Calculated properties

compound	symmetry	system	method	remark	result	observed
W-Mo compound WMo	Cmmm, no. 65	(010) surface plane, 8.9 Å thick	EAM (force field)	-	surface energy per unit area 2.4 J m-2	-
Ta$_2$F (tantalum fluoride)	Fmmm, no. 69	F$_{i}^{0}$ center, Ta-rich limit, 36-atom supercell	WC	doubtful: it includes the strain energy of another functional's geometry	formation energy E$_f$ -1.0 eV	-
Ni-Rh-Cu-Al compound NiRh$_3$Cu$_2$Al$_2$	Fmm2, no. 42	-	RPBE	doubtful: it includes the strain energy of another functional's geometry	mixing enthalpy with respect to Pmm2 Ni$_2$CuAl and Pmm2 Rh$_2$CuAl 13.78 meV atom⁻¹	-
Zn$_2$PBr	R3m, no. 160	two-dimensional structure, 4L	PBE+D3(BJ)	doubtful	electron work function 4.1 eV	-
NbTiO4	Cmmm	(100) surface, 6.6 Å film	PBE	-	electron work function 4.7 eV	-
CoAg	R-3m	(11-20) surface, 9.5 Å film	PBE	-	net magnetic moment μ 0.9 μB/atom	-
Ti$_2$NbN$_3$ (titanium niobium nitride)	Immm, no. 71	-	PBE	-	D(E) averaged from about 0.2 eV below to about 0.2 eV above E$_F$ 0.428 states/eV per atom	-
GaInAsSb(11$\bar{2}$0) surface	P3m1, no. 156	6.6 Å thick	PBE	-	surface energy per unit area 0.4 J m-2	-
diamond-cubic Ge	Fd$\bar{3}$m, no. 227	-	AM05	-	atomic volume 24 Å^3/atom	volume = 22.64 Å³/atom (298 K, diffraction)
Nb	Im-3m	-	PET-OMat-S (machine-learned potential)	-	atomic volume 18 Å^3/atom	volume = 18.56 Å³/atom (diffraction)
MnP-type PdSi(001) surface	Pnma, no. 62	9.1 Å thick	PBEsol	-	surface energy per unit area 1.8 J m-2	-
fcc Co(110) surface	-	7.3 Å thick	MEAM (force field)	-	surface energy per unit area 2.2 J m-2	Co (Fm-3m): mean surface energy = 2.282 J/m² (high temperature, near melting point)
La$_2$Co$_2$AlAs (lanthanum cobalt aluminum arsenide)	P4mm, no. 99	V$_{Al}^{0}$ center, 24-atom host supercell, chemical potentials taken from the elemental phases	PBE	-	formation energy E$_f$ 2.4 eV	-
BeZn$_2$S$_3$ (beryllium zinc sulfide)	P3m1, no. 156	(11$\bar{2}$0) surface plane, 7.3 Å thick	LDA	doubtful: it includes the strain energy of another functional's geometry	surface energy per unit area 0.6 J m-2	-
Co$_2$NiSi$_6$ (cobalt nickel silicide)	Immm, no. 71	(100) surface plane, 3.8 Å thick	LDA	-	D(E) averaged from about 0.2 eV below to about 0.2 eV above E$_F$ 0.536 states/eV per atom	-
ZnSiP$_2$	R3m, no. 160	Se$_{P}$ center (next to 1 Si and 3 Zn), 1-in-14 replacement	PBE	doubtful: it includes the strain energy of another functional's geometry	substitution energy E$_{sub}$ -0.3 eV	-
ScSbSe$_2$Te	R3m, no. 160	-	PBE+D3(BJ)	-	atomic volume 27 Å^3/atom	-
In$_6$GaAlN$_8$ (indium gallium aluminum nitride)	P3m1, no. 156	-	PBEsol	-	a 6.866 angstrom; c lattice constant 5.568 angstrom	-
R8 Si	R-3	-	PBE	-	a 9.461 angstrom; c lattice constant 5.664 angstrom	-
Ga3SbAs2	P3m1	-	PET-MAD-S 1.6 (machine-learned potential)	-	atomic volume 25 Å^3/atom	-
Li$_5$CuO$_2$S	P4/mmm, no. 123	S$_{Cu}^{0}$ center, 36-atom host supercell, chemical potentials taken from the elemental phases	PET-OMat-S+D3(BJ) (machine-learned potential)	-	formation energy E$_f$ 0.9 eV	-
VSiC2	P3m1	-	PBE	-	computed band-gap energy 0.0 eV	-
Hf$_4$Se$_3$S$_5$	-	two-dimensional structure	PBEsol	-	EA 5.2 eV	-
WMoTe$_4$ (tungsten molybdenum telluride)	P$\bar{3}$m1, no. 164	V$_{Te}^{0}$ center (site 3 of 4), 36-atom host supercell, chemical potentials taken from the elemental phases	rev-vdW-DF2	-	formation energy E$_f$ 2.8 eV	-